Calculated properties

- monoclinic SrCa$_2$In$_2$As$_4$ [C2/m]: HSE volume 29 Å³ per atom
- monoclinic Se$_2$PtS$_6$ [C2/m]: rev-vdW-DF2 volume 21 Å³ per atom
- cubic AlAs: SevenNet-0 (machine-learned potential) volume 23 Å³ per atom; vs experimental value: volume = 22.67 Å³/atom (diffraction)
- hexagonal close-packed Al: PET-MAD-S 1.6 (machine-learned potential) volume 16 Å³ per atom; vs experimental value: Al (Fm-3m): volume = 16.60 Å³/atom (diffraction)